Crystal & Symmetry & Case & Theory & Remark & Result & measured \\
\hline
Y3Pd12In & P4/mmm & - & r²SCAN & - & length of lattice vector a 4.081 Å; cell length c 16.22 Å & - \\
ScMn6Ge6 & P6/mmm & - & r²SCAN & - & length of lattice vector a 5.105 Å; cell length c 8.121 Å & a = 5.161, c = 8.076 Å (300 K, neutron powder diffraction) \\
post-perovskite magnesium metagermanate & - & point defect $\mathrm{Mo_{Ge}}$, 1 out of 6 & HSE & - & length of lattice vector a 2.847 Å; b 9.368 Å; cell length c 6.998 Å; average distance from the dopant site to its 6 nearest neighbors 2.009 Å; lattice volume change on a per-atom basis 2.901 % & - \\
Ni$_3$B (trinickel boride) & Cmcm & - & r²SCAN & - & length of lattice vector a 2.722 Å; b 8.090 Å; cell length c 6.643 Å; D$_{calc}$ 8.487 g/cm3; average nearest-neighbor distance ⟨d$_{NN}$⟩ 2.012 Å; shortest interatomic distance d$_{min}$ 2.007 Å & Ni3B (Pnma): density 8.17 g/cm³ (298 K) \\
AgCoF$_4$ (silver cobalt fluoride) & P2/m & point defect $\mathrm{Zn_{Co}}$, 1 out of 4 & GGA-PBEsol & - & length of lattice vector a 5.049 Å; b 3.137 Å; cell length c 5.081 Å; average distance from the dopant site to its 6 nearest neighbors 2.038 Å; lattice volume change on a per-atom basis -0.724 % & - \\
RuLaBa2O6 & No. 2 & Lu dopant on a Ba site (LuBa), 1 in 6 & r²SCAN & not the ground state & length of lattice vector a 5.943 Å; b 6.031 Å; cell length c 6.056 Å; average distance from the dopant site to its 12 nearest neighbors 2.904 Å; lattice volume change on a per-atom basis -2.680 % & - \\
ZnGa$_5$O$_8$ (zinc gallium oxide) & I$\bar{4}$m2 & - & r²SCAN & - & length of lattice vector a 5.943 Å; cell length c 8.405 Å & - \\
GaBP2 & P3m1 & Si substituting for B (site 2 of 2), 1 in 8 & r²SCAN & - & length of lattice vector a 3.555 Å; cell length c 11.83 Å; average distance from the dopant site to its 4 nearest neighbors 2.281 Å; lattice volume change on a per-atom basis 2.628 % & - \\
Ta$_3$V$_7$Ge$_6$ (tantalum vanadium germanide) & P$\bar{6}$2m & - & r²SCAN & - & length of lattice vector a 7.389 Å; cell length c 4.949 Å & - \\
NbSe2ICl & P-1 & S substituting for Cl, 1 in 6 & r2SCAN+D3(BJ) & - & length of lattice vector a 6.629 Å; b 6.771 Å; cell length c 7.267 Å; average distance from the dopant site to its 2 nearest neighbors 2.466 Å; lattice volume change on a per-atom basis -0.307 % & - \\
Al$_5$NAs$_4$ & Cm & - & HSE & - & length of lattice vector a 12.68 Å; b 3.842 Å; cell length c 9.387 Å; D$_{calc}$ 3.787 g/cm3; average nearest-neighbor distance ⟨d$_{NN}$⟩ 2.238 Å; lattice parameter β (conventional cell) 120.7 ° & - \\
intermetallic IrPd$_3$ & I4/mmm & - & r²SCAN & - & length of lattice vector a 3.906 Å; cell length c 7.672 Å; D$_{calc}$ 14.51 g/cm3; average nearest-neighbor distance ⟨d$_{NN}$⟩ 2.737 Å; shortest interatomic distance d$_{min}$ 2.737 Å & - \\
Na$_2$TiF$_6$ (sodium hexafluorotitanate) & P$\bar{3}$1m & point defect $\mathrm{O_{F}}$, 1 out of 18 & HSE & - & length of lattice vector a 5.424 Å; cell length c 4.663 Å; average distance from the dopant site to its nearest neighbor 1.939 Å; lattice volume change on a per-atom basis 0.813 % & - \\
Ru$_2$SrGeAs & I4mm & - & r²SCAN & - & length of lattice vector a 4.252 Å; cell length c 10.63 Å & - \\
TlSbSe$_2$ & P1 & point defect $\mathrm{S_{Se}}$ (site 1 of 8), 1 out of 16 & GGA-PBEsol & - & length of lattice vector a 4.078 Å; b 8.980 Å; cell length c 12.48 Å; average distance from the dopant site to its nearest neighbor 2.469 Å; lattice volume change on a per-atom basis -0.458 % & - \\
Mg$_2$CdHg$_4$Te$_7$ (magnesium cadmium mercury telluride) & R3m & - & r²SCAN & - & length of lattice vector a 4.634 Å; cell length c 78.99 Å & - \\
ZrTaNb$_4$N$_6$ (zirconium tantalum niobium nitride) & P3m1 & point defect $\mathrm{W_{Nb}}$ (site 4 of 4), 1 out of 16 & r²SCAN & - & length of lattice vector a 2.987 Å; cell length c 16.79 Å; average distance from the dopant site to its 6 nearest neighbors 2.168 Å; lattice volume change on a per-atom basis -0.274 % & - \\
ordered Cd$_{0.5}$Zn$_{0.5}$O & P3m1 & - & r²SCAN & - & length of lattice vector a 3.394 Å; cell length c 16.91 Å & - \\
Al$_4$CdP$_4$S & Cm & - & r²SCAN & - & length of lattice vector a 6.750 Å; b 3.900 Å; cell length c 16.30 Å; D$_{calc}$ 2.940 g/cm3; average nearest-neighbor distance ⟨d$_{NN}$⟩ 2.366 Å; mean interatomic distance between phosphorus and its 4 nearest neighbouring atoms 2.384 Å & - \\
A15 Nb3Pt & Pm-3n & Pd substituting for Nb, 1 in 24 & r²SCAN & - & length of lattice vector a 5.161 Å; average distance from the dopant site to its 14 nearest neighbors 2.993 Å; lattice volume change on a per-atom basis -0.594 % & - \\
ZrS3 & P21/m & - & r2SCAN+D3(BJ) & - & length of lattice vector a 5.136 Å; b 3.632 Å; cell length c 8.982 Å & a = 5.134, b = 3.636, c = 9.003 Å (powder XRD, on the paper's own axes) \\
Al$_5$InPAs$_5$ & P3m1 & point defect $\mathrm{Cd_{In}}$, 1 out of 4 & r²SCAN & - & length of lattice vector a 4.013 Å; cell length c 20.02 Å; average distance from the dopant site to its 4 nearest neighbors 2.571 Å; lattice volume change on a per-atom basis -0.306 % & - \\
ZrNbB2 & C2 & N substituting for B (9-fold site), 1 in 14 & r²SCAN & - & length of lattice vector a 3.373 Å; b 9.098 Å; cell length c 3.225 Å; average distance from the dopant site to its 2 nearest neighbors 2.281 Å; lattice volume change on a per-atom basis -0.673 % & - \\
In4Ga2P3As3 & P-4m2 & - & r²SCAN & - & length of lattice vector a 4.134 Å; cell length c 17.64 Å & - \\